Computed values

| Formula | Symmetry | System | Theory | Remark | Result | measured |
|---|---|---|---|---|---|---|
| monoclinic BiSb3S4Te2 | Cm | - | r2SCAN+D3(BJ) | - | unit-cell parameter a 19.29 Å; lattice parameter b 4.050 Å; cell parameter along the c axis 7.098 Å; ρ_calc 5.779 g/cc; mean NN distance 2.753 Å; conventional-cell β 96.92 degrees | - |
| Rb2KTlBr4 | P2/m | - | PBEsol | - | computed minimum direct energy gap 3.630 eV | - |
| tetragonal ZnSc2BaSe5 | I4/mcm | - | r²SCAN | - | ΔEf -1.6 eV/atom | - |
| RbLiSnCl6 | P312 | at 4 GPa | PET-OMat-S (machine-learned potential) | - | volume per atom 26 A^3/atom | - |
| orthorhombic Zn2BeS3 | Imm2 | at 3 GPa | LDA | without LO-TO splitting | highest optical phonon frequency at Γ 586 cm⁻¹ | - |
| TiCuAg | I4mm | - | HSE12s | - | stiffness matrix element C13 82.43 GPa; stiffness matrix element C33 160.1 GPa; stiffness matrix element C44 59.21 GPa; largest local magnetic moment (spin contribution) 0.878 μB; νH 0.338 | - |
| cubic BiInY6CO | F-43m | - | HSE06 | - | polycrystalline longitudinal elastic wave velocity vl 4.837 km s⁻¹; transverse elastic wave velocity in the polycrystal 2.828 km s⁻¹; ΘD (elastic) 330.1 K | - |
| MgHfZn | I4mm | - | r2SCAN+rVV10 | - | in-plane ρλ product 10.09 10⁻¹⁶ Ω m²; bulk resistivity × MFP, c direction 33.83 10⁻¹⁶ Ω m² | - |
| rhombohedral FeCe2KO6 | R-3 | - | PBEsol | doubtful: the gap is so narrow that the bands may be inverted | hole conductivity effective mass (directional harmonic mean) 2.651 m0 | - |
| SrVNiAs2 | I-4m2 | - | N12 | - | ΔEf -0.7 eV/atom | - |
| trigonal K3ClBr2 | P-3m1 | at 0.5 GPa | PBEsol | - | volume per atom 33 A^3/atom | - |
| tetragonal Ag2Al | I4/mmm | - | HISS | without LO-TO splitting | highest optical phonon frequency at Γ 210 cm⁻¹ | - |
| monoclinic Pb4SSe2Te | P2/m | -1.6% biaxial strain in the (001) plane | BEEF-vdW | - | volume per atom 31 A^3/atom | - |
| trigonal Sn3TiS6Te2 | P3m1 | - | r2SCAN+SOC | doubtful: it includes the strain energy of another functional's geometry | ΔEf -0.6 eV/atom | - |
| tetragonal Co2TaB2 | I4/mmm | - | r²SCAN | - | volume per atom 9 A^3/atom | - |
| tetragonal Sc2AgAsSe2 | I-4m2 | - | HSE06 | - | computed VBM–CBM gap 1.9 eV | - |
| monoclinic Ga3InP2Sb2 | Pm | -4.5% uniaxial strain along [100] | r2SCAN+SOC | - | DOS within ~0.2 eV of EF 0.040 states/eV per atom; energy relative to the unstrained structure 21.34 meV per atom; uniaxial stress σ (positive in tension) -6.028 GPa | - |
| monoclinic Cd2SrBr5Cl | Cm | - | r²SCAN | - | static k value 7 | - |
| monoclinic W4SeS3Te4 | Pm | - | HSE06 | - | computed VBM–CBM gap 0.8 eV | - |
| monoclinic W2ZrS2Se4 | C2 | - | HSE06 | - | DOS within ~0.2 eV of EF 0.539 states/eV per atom | - |
| AgInSe2 | R-3m | - | MACE-MPA-0 (machine-learned potential) | without LO-TO splitting | highest optical phonon frequency at Γ 143 cm⁻¹ | AgInSe2 (I-42d): highest zone-centre phonon 219 cm⁻¹ (single crystal, polarised far-infrared reflectivity at room temperature) |
| Sn3O4 | P21/c | +2% uniaxial strain along [001] | HSE06 | - | computed minimum direct energy gap 2.784 eV | - |
| tetragonal Bi2CdCaK2 | P-4m2 | - | PBEsol | - | G_Hill 12.01 GPa; E_Hill 30.23 GPa; stiffness matrix element C11 44.13 GPa; stiffness matrix element C12 9.21 GPa; stiffness matrix element C13 12.34 GPa | - |
| rhombohedral NiCN2 | R-3m | -4.5% biaxial strain in the (0001) plane | GAM | - | largest local magnetic moment (spin contribution) 1.243 μB; energy relative to the unstrained structure 24.15 meV per atom; average of the two in-plane principal stresses (tension taken as positive) -8.346 GPa | - |
| InAl4N3As2 | R3m | on the lattice of InGa4N3As2 | PBEsol | - | DOS within ~0.2 eV of EF 0.144 states/eV per atom | - |
| CaMnAs | P4/nmm | on the lattice of BaMnAs | LDA | - | DOS within ~0.2 eV of EF 0.567 states/eV per atom; near-EF spin polarization -30.09 %; largest local magnetic moment (spin contribution) 1.968 μB | - |
| orthorhombic Sc2S2Se | Immm | - | PBEsol | - | volume per atom 22 A^3/atom | - |
| orthorhombic SrSe4 | Cmmm | - | PBEsol | - | ΔEf -0.7 eV/atom | - |
| tetragonal Rh2MgCaN2 | P4/mmm | - | r²SCAN | - | stiffness matrix element C33 654.8 GPa; stiffness matrix element C44 41.52 GPa; νH 0.325; polycrystalline longitudinal elastic wave velocity vl 5.829 km s⁻¹; transverse elastic wave velocity in the polycrystal 2.969 km s⁻¹; ΘD (elastic) 407.6 K | - |
| tetragonal AlCu2Ag | P4/mmm | - | PBEsol | - | ΘD (elastic) 314.5 K | - |
| tetragonal TaLaPO | P4/nmm | - | LDA | - | ΔEf -2.1 eV/atom | - |
| rutile-type RuO2 | - | +3% biaxial strain in the (110) plane | r2SCAN-L | - | DOS within ~0.2 eV of EF 0.584 states/eV per atom | - |